SeZn in R3m by PBEsol => atomic volume 22.4 Å^3/atom [observed: SeZn (F-43m): volume = 22.55 Å³/atom (diffraction)]